compound; symmetry; case; method; remark; result; experiment
Mn2Cl3Br3; -; sheet; DFT-PBE; -; maximum spin magnetic moment on a single atom 3.616 Bohr magnetons; -
HgMg5Te6; P3m1, trigonal; -; DFT (LDA); doubtful; unit-cell parameter c 22.02 Å; -
boron nitride; P-6m2, hexagonal; -; DFT-PBE; -; calculated bandgap energy 4.33 eV; optical gap = 6.04 eV (deep-UV cryogenic micro-photoluminescence of the exciton)
GdCr3B4O12; R32; -; PBE+U; -; "lattice constant a 9.604 Å; unit-cell parameter c 7.647 Å"; a = 9.47, c = 7.498 Å (alpha, rhombohedral huntite-type, 300 K, hexagonal setting, powder XRD)
In2Ag2AuNi; P3m1, trigonal; -; SevenNet-0 (machine-learned potential); -; V/N 18.1 Å³ per atom; -
AlCuAgNi; F-43m, cubic; -; DFT-PBE; -; V/N 13.6 Å³ per atom; -
GaBi2SbTe6; -; 2D form, with the lattice vectors of Bi2InSbTe6; DFT-PBE; -; ionization potential 5.04 eV; -
SnPt2Si; Pmn21, orthorhombic; biaxial ε∥ = -1%, (001) plane; DFT-PBE; -; density of states within about 0.2 eV of the Fermi energy 0.275 states/eV per atom; -
zinc-blende gallium bismuthide; -; biaxial ε∥ = -3%, (110) plane; DFT-PBE; -; V/N 32.3 Å³ per atom; -
CsCl-type TiIr; -; -; DFT-PBE; -; "ρ 13.14 g cm⁻³; ⟨dNN⟩ 2.701 Å; lattice constant a 3.119 Å; Ti-site bond length averaged over the 8 nearest neighbours 2.701 Å"; -
Nb2ZrHf2N5; R3m, rhombohedral; -; PET-OMAD-S (machine-learned potential); -; formation energy from the elements -1.65 eV/atom; -
CaCl2-type vanadium dioxide; -; -; DFT-PBE; -; formation energy from the elements -2.52 eV/atom; V2O4 (P21/c): formation enthalpy = -342 kcal/mol (298 K)
Cs2PNO6; Pm, monoclinic; biaxial ε∥ = -1%, (100) plane; DFT-PBEsol; -; "lattice constant a 5.138 Å; lattice constant b 5.943 Å; unit-cell parameter c 7.612 Å; ρ 3.043 g cm⁻³; ⟨dNN⟩ 1.701 Å; smallest first-neighbour distance of cesium 2.991 Å"; -
B2 ruthenium monosilicide; -; -; DFT-PBEsol; -; "ρ 8.660 g cm⁻³; ⟨dNN⟩ 2.524 Å; lattice constant a 2.915 Å; closest interatomic contact involving ruthenium 2.524 Å"; density = 8.5 g/cm³ (β, B2), a = 2.909 Å (CsCl type)
Sn4AsF4Cl; Cm; -; DFT-HSE06; -; calculated bandgap energy 1.01 eV; -
Mn2Te3; R-3c, rhombohedral; under biaxial strain of +1.6% in the (0001) plane, other dimensions fixed; DFT-PBEsol; -; calculated bandgap energy 0.00 eV; -
ZnN4H8Br2; C2/m, monoclinic; biaxial ε∥ = +1%, (001) plane; DFT-PBEsol; -; "hole effective mass (harmonic mean over directions) 1.664 m₀; strain energy per atom 0.153 meV per atom; average in-plane stress (σxx + σyy)/2 (tensile > 0) 0.493 GPa"; -
Mn2PCl; Cm, monoclinic; -; DFT-r2SCAN; -; "density of states within about 0.4 eV of the Fermi energy 0.412 states/eV per atom; maximum spin magnetic moment on a single atom 3.576 Bohr magnetons"; -
CuCd2O3; Immm, orthorhombic; -; PW91; -; density of states within about 0.2 eV of the Fermi energy 0.140 states/eV per atom; -
BaPb3; R-3m; -1.5% biaxial strain in the (0001) plane; DFT-PBEsol; -; "density of states within about 0.4 eV of the Fermi energy 0.494 states/eV per atom; average in-plane stress (σxx + σyy)/2 (tensile > 0) -1.083 GPa"; -
Ga4Se3S; P3m1; +3.6% shear strain between [11-20] and [0001]; r2SCAN+D3(BJ); -; "hole effective mass (harmonic mean over directions) 0.365 m₀; strain energy per atom 0.874 meV per atom; σ_shear 0.332 GPa"; -
MoWV2S8; P-6m2, hexagonal; +2% strain along [1-100], no Poisson relaxation; PBE+D3(BJ); -; "density of states within about 0.4 eV of the Fermi energy 0.287 states/eV per atom; spin polarization near EF -22.19 %; maximum spin magnetic moment on a single atom 0.638 Bohr magnetons; strain energy per atom 4.356 meV per atom; uniaxial stress σ (positive in tension) 4.045 GPa"; -
MgB2Cl8; P-3m1, trigonal; -; PBEsol+D3; -; V/N 23.4 Å³ per atom; -
PtHfSe4; P-3m1, trigonal; biaxial ε∥ = -1.5%, (0001) plane; LAK; -; calculated lowest direct bandgap 1.306 eV; -